Calculated properties

| Compound | Space group | System | experimental value | Theory | Remark | Volume [Å³ per atom] |
|---|---|---|---|---|---|---|
| AuCuPt2 | P4mm, tetragonal | - | - | r²SCAN | - | 14.9 |
| NiAs-type barium oxide | - | - | - | PBEsol+D3(BJ)+SOC | - | 19.3 |
| AlGaO2S2Zn | C2, monoclinic | (001)-plane biaxial strain: +1% | - | DFT-LDA | - | 15.9 |
| AgCl6Ta | R-3, rhombohedral | (0001)-plane biaxial strain: +0.75% | - | BEEF-vdW | - | 27.5 |
| MoP2 (molybdenum diphosphide) | Cmc2_1, orthorhombic | - | - | vdW-DF3-opt1 | - | 14.7 |
| Be2Se3Zn | Cc, monoclinic | (001)-plane biaxial strain: +3.6% | - | GGA-PBEsol | - | 19.6 |
| Mg3ZnO4 | P-43m | at 4 GPa | - | PET-OMAD-S (machine-learned potential) | - | 11.6 |
| H2KNa | R3m, rhombohedral | - | - | SevenNet-0 (machine-learned potential) | - | 19.2 |
| Ba2HfO4 | I4/mmm | - | - | PET-OMAD-S (machine-learned potential) | - | 16.4 |
| Hg4Pb2S3Se3 | P1, triclinic | (001)-plane biaxial strain: +3% | - | r²SCAN | - | 30.3 |
| O6PdY2Zn | R-3, rhombohedral | - | - | r²SCAN | - | 11.6 |
| Cd3HgSb4As4 | R3m | - | - | HSE | - | 25.6 |
| CNi3Pd | Pm-3m, cubic | - | - | GGA-PBEsol | - | 10.6 |
| P2S3 (diphosphorus trisulfide) | P2_1/c, monoclinic | - | - | BEEF-vdW | doubtful: it relaxed to a cell whose proportions differ from the given one's by over 8% | 26.4 |
| Pb5SnTe6 | C2/m, monoclinic | (100)-plane biaxial strain: +2.25% | - | HSE | - | 35.0 |
| Cs3RbS2 | P-4m2 | at 0.5 GPa | - | MS2 | - | 42.2 |
| Cl6CsV | F-43m, cubic | - | - | AM05 | - | 36.2 |
| lonsdaleite silicon | - | (0001)-plane biaxial strain: +0.75% | unstrained Si (Fd-3m): volume 20.02 Å³/atom (diffraction) | EDIP (force field) | - | 20.2 |
| Cl6NaV | R-3, rhombohedral | - | - | PET-OMAD-S (machine-learned potential) | - | 25.3 |
| Mo4NbTi | P-3m1, trigonal | - | - | r²SCAN | - | 16.0 |
| Ga2SSe2 | Cm, monoclinic | (100)-plane biaxial strain: -3% | - | r2SCAN+D3(BJ)-ATM | - | 21.5 |
| Ge3Pb5Si2 | R3m, rhombohedral | - | - | SevenNet-0 (machine-learned potential) | - | 28.9 |
| BaMgSe4Zr | P4/nbm, tetragonal | (001)-plane biaxial strain: +2.4% | - | r²SCAN | - | 33.9 |
| Al2RuTi | F-43m, cubic | - | - | MS2 | - | 14.3 |